Calculated properties

We ran r2SCAN on Cu2ZnSnSe4 in I-42m (remark: without LO-TO splitting) and found that its highest phonon wavenumber at q = 0 (without LO–TO splitting) is 228 cm^-1. In experiments on Cu2ZnSnSe4 (I-4), the highest zone-centre phonon is 236 cm⁻¹ (powder, Raman).

When (VO)<sub>2</sub>F<sub>4</sub>·3H<sub>2</sub>O in C2/c is calculated with r2SCAN+U+rVV10 (remark: without LO-TO splitting), the highest phonon wavenumber at q = 0 (without LO–TO splitting) is 3513 cm^-1.

We ran r2SCAN on Ca2Cu3O5 in Immm (remark: has imaginary modes; without LO-TO splitting) and found that its highest phonon wavenumber at q = 0 (without LO–TO splitting) is 621 cm^-1.

When BaGaH<sub>5</sub> in P2<sub>1</sub> is calculated with r2SCAN (remark: without LO-TO splitting), the highest phonon wavenumber at q = 0 (without LO–TO splitting) is 1978 cm^-1.